According to DFT (LDA), SbSe$_2$ in C2/m (starting from the C2/m structure) has a calculated band gap of 0.57 eV.
According to MACE-MPA-0 (machine-learned potential), La$_2$Rh$_4$CoAs$_3$ in P-4m2 has an elastic constant C44 of 45.17 GPa, a Poisson's ratio (Hill average) of 0.362, a longitudinal speed of sound in a polycrystal of 4.634 km/s, a transverse speed of sound in a polycrystal of 2.156 km/s and an elastic Debye temperature of 274.2 K.
At the DFT-PBEsol level, ScPb2TaO6 in P4/mmm (at 4 GPa) (remark: doubtful) shows a mean electron effective mass of 0.43 m_e.
At the GFN1-xTB (tight binding) level, Ag7Au in C2/m shows a volume of 19.0 Å³/atom.
At the TPSS level, Hf$_2$TiRu in P4/mmm (ε$_{biax}$ = +1.5% in the (001) plane) shows a density of states within about 0.2 eV of the Fermi level of 1.360 states/eV per atom, a mean Fermi velocity of 2.881 10⁵ m/s and a mean in-plane stress, positive in tension of 3.339 GPa.
At the DFT-PBEsol level, Nb$_2$Co$_3$Zn$_2$ in R-3m (spin-paired calculation) shows a reflectance at 589 nm of 51.88 %, a refractive index at 589 nm of 4.000, an extinction coefficient at 589 nm of 2.873, a refractive index at 193 nm of 1.090 and an extinction coefficient at 193 nm of 2.419.
According to DFT-PBEsol, CaScAuSe$_3$ in P2$_1$/m has a formation energy of -1.37 eV/atom.
According to r2SCAN+D3(BJ), TiVSn$_2$S$_8$ in P-3m1 has a lattice constant a of 3.517 Å, a lattice constant c of 23.22 Å, a density of 3.957 g/cm³ and a mean distance to the nearest neighbour of 2.481 Å.
At the HSE12s level, half-Heusler ErNiSb (ε$_{biax}$ = +2% in the (110) plane) shows a net magnetic moment of 1.00 μB/atom.
According to r2SCAN+D3(BJ), SbGaSe$_2$Te in R3m (at a pressure of 8 GPa) has a lattice constant a of 3.813 Å, a lattice constant c of 53.71 Å, a density of 7.028 g/cm³ and a mean distance to the nearest neighbour of 2.704 Å.
At the r2SCAN+rVV10+SOC level, Sc$_4$CuAuAg$_6$ in I4mm shows a formation energy of -0.38 eV/atom.
According to HISS, Lu2ZnNi2 in Immm has a calculated band gap of 0.00 eV.
At the DFT-r2SCAN level, UCu2Si2 in P4/nmm (+3% biaxial strain in the (100) plane, other dimensions held) shows a net magnetic moment of 0.52 μB/atom. Experimentally, unstrained UCu2Si2 (I4/mmm) has a saturation moment per atom of 0.31 μB (single crystal, 4.2 K, magnetisation).
According to DD-PBE0, Ag$_3$TlZrS$_4$ in P-43m (+1% (001) biaxial strain, out-of-plane dimension fixed) has a calculated band gap of 3.07 eV.
According to DFT-PBEsol, Sc$_2$CrCu$_9$ in P4/mmm has a net magnetic moment of 0.36 μB/atom.
At the TM level, VSe in P6$_3$/mmc (uniaxial strain ε = +2.4% along [1-100]) (remark: not the ground state) shows a calculated band gap of 0.00 eV.
At the r2SCAN+D3(BJ) level, Bi$_2$Te$_3$ in C2 shows a mean electron effective mass of 0.12 m_e. In experiments on Bi2Te3 (tetradymite, R-3m), the electron mass is 0.58 m_e (density-of-states).
At the DFT-r2SCAN level, Ta7V in Pmmm (-0.8% biaxial strain in the (100) plane) shows a volume of 17.4 Å³/atom.
At the DFT-r2SCAN level, CdAg$_3$ in P6$_3$/mmc (ε$_{biax}$ = -1.5% in the (0001) plane) shows a density of states within about 0.2 eV of the Fermi level of 0.231 states/eV per atom, an energy relative to the unstrained cell of 2.551 meV/atom and a mean in-plane stress, positive in tension of -2.067 GPa.
According to DFT (LDA), CoAgSn$_2$ in P-3m1 has a density of states within about 0.2 eV of the Fermi level of 0.671 states/eV per atom and a mean Fermi velocity of 5.300 10⁵ m/s.
At the rev-vdW-DF2 level, Li2TiBr6 in P-31m (on the lattice of Li2HfBr6) shows a bulk modulus of 12 GPa.
According to rMGGAC, cubic CaSiO$_3$ perovskite in Pm-3m (uniaxial strain ε = -4.5% along [001]) has a mean electron effective mass of 0.40 m_e.
At the MACE-MPA-0 (machine-learned potential) level, Zn2As2O7 in P-1 shows a shear modulus (Hill average) of 35.92 GPa, a Young's modulus (Hill average) of 95.88 GPa, a Poisson's ratio (Hill average) of 0.335, a longitudinal speed of sound in a polycrystal of 5.546 km/s, a transverse speed of sound in a polycrystal of 2.765 km/s and an elastic Debye temperature of 396.8 K.
According to DFT-HSE06, MgVF$_5$ in C2/c has a largest spin moment on one atom of 1.862 μB.
At the HLE16 level, Sc$_3$In$_2$Ga$_2$N$_7$ in R3m shows a calculated smallest direct gap of 2.225 eV.
At the MACE-MPA-0 (machine-learned potential) level, Pd$_3$Cd in P6$_3$/mmc shows a volume of 16.6 Å³/atom.
At the PBEsol+DMFT level, Fe$_4$Ni$_3$Pt$_2$ in Imm2 shows a calculated band gap of 0.00 eV.
According to HSE06+D3, SiSe$_2$ in P-3m1 has a mean electron effective mass of 0.32 m_e.
At the r2SCAN+rVV10 level, Ta$_2$Nb$_7$ in C2/m (at a pressure of 6 GPa) shows a density of states within about 0.2 eV of the Fermi level of 1.316 states/eV per atom.
At the PBEsol+DMFT level, MgCoIrSn in F-43m (+1.5% biaxial strain in the (110) plane) shows a largest lasting moment of a d shell in the paramagnet of 0.488 μB, a largest instantaneous moment of a d shell of 1.419 μB and a mass enhancement of the quasiparticles of 1.886.
According to PET-OMat-S (machine-learned potential), Ti2TaMn in I4/mmm has a volume of 15.6 Å³/atom.
At the SCAN+rVV10 level, BaAsO$_3$ in Fm-3m (remark: doubtful) shows a hole mass (harmonic mean over directions) of 0.622 m_e.